First-principles data

| Formula | Symmetry | System | Method | Remark | Result | measured |
|---|---|---|---|---|---|---|
| Ag5NiSn2 | Pmmn | - | PET-OMat-S (machine-learned potential) | without LO-TO splitting | top optical phonon 156 cm⁻¹ | - |
| ordered PbS0.4Se0.6 | C2/m | - | MACE-MPA-0 (machine-learned potential) | - | lowest optical phonon at the zone centre (negative if imaginary) 18.04 cm⁻¹ | - |
| Au2AgSn | Amm2 | - | MACE-MPA-0 (machine-learned potential) | - | lowest optical phonon at the zone centre (negative if imaginary) 27.52 cm⁻¹ | - |
| PtAg3Sn4 | P2/m | - | DFT (PBEsol) | - | density of states within about 0.2 eV of the Fermi level 0.364 states/eV per atom | - |
| ordered Ge0.625Si0.375 | P3m1 | uniaxial [11-20] strain of -2.4% | DFT (PBEsol) | without LO-TO splitting | top optical phonon 477 cm⁻¹ | - |
| trigonal barium disilicide | - | +4.5% [11-20]/[0001] shear strain | DFT (PBE) | without LO-TO splitting | top optical phonon 398 cm⁻¹ | BaSi2 (orthorhombic, Pnma): highest zone-centre phonon 486 cm⁻¹ (film, Raman microscopy) |
| ilmenite silver bismuthate | - | uniaxial [0001] strain of +1.2% | r2SCAN meta-GGA | - | mean transverse strain -0.275 % | - |
| PbGe3O8 | Cmmm | cell parameters taken from PbSn3O8 | DFT (PBEsol) | without LO-TO splitting | top optical phonon 597 cm⁻¹ | - |
| BaTaO3 | Pm-3m | - | PET-OMat-S (machine-learned potential) | - | bulk modulus 174 GPa | - |
| Li4AsH | I4_1/a | -2.25% uniaxial deformation along [001], cell otherwise fixed | PW91 | - | mean electron mass 0.31 electron masses | - |
| Hf2ZrCN2 | P-3m1 | - | PET-OMat-S (machine-learned potential) | - | lowest optical phonon at the zone centre (negative if imaginary) 110.1 cm⁻¹ | - |
| W2MoS3Se3 | - | 2D form | HSE03 | doubtful | electron affinity 3.64 eV | - |
| CoPd4Ga | Pnma | - | DFT (PBE) | - | net moment 0.00 μB per atom | - |
| GeSe | - | sheet, -3% biaxial strain in its plane | PET-OMat-S (machine-learned potential) | without LO-TO splitting | top optical phonon 224 cm⁻¹ | - |
| anti-CdI2-type tantalum hemicarbide | - | +1% (0001) biaxial strain | MS2 | doubtful | mean Fermi velocity 4.251 10⁵ m/s | - |
| Ni3Cu3Sn2 | R-3m | external pressure of 5 GPa | DFT (PBE) | - | lattice constant a 4.204 Å; lattice constant c 20.84 Å; density 9.431 g/cm³; mean distance to the nearest neighbour 2.564 Å; shortest distance from Sn to its first shell of neighbours 2.558 Å; longest distance from Sn to its first shell of neighbours 3.016 Å | - |